formula & space group & case & method & result & measured \\
\hline
hcp Rh & P63/mmc & - & MACE-MPA-0 (machine-learned potential) & volume 14 Å³/atom & Rh (Fm-3m): volume 13.75 Å³/atom (diffraction) \\
TiZrBa2O6 & P4mm & +1% biaxial strain in the (001) plane & PBE & mean electron mass 0.67 m_e & - \\
SiO2 & P212121 & - & PBEsol & volume 15 Å³/atom & volume 15.57 Å³/atom (diffraction) \\
NiCoFe & Imm2 & on the lattice of FeCoPt & WC & calculated band gap 0.0 eV & - \\
ordered In0.5Al0.5Sb & Pmn21 & - & RPBE+D3 & volume 33 Å³/atom & - \\
Pt3Ru7 & Amm2 & -2.4% uniaxial strain along [001] & PBEsol & longest distance from Pt to its first shell of neighbours 2.739 Å; mean transverse strain 0.670 % & - \\
HfZr2O6 & I4/mmm & at 3 GPa & PET-OMat-S (machine-learned potential) & volume 11 Å³/atom & - \\
manganese metavanadate & C2/m & - & HSE06 & largest spin moment on one atom 4.470 μB & - \\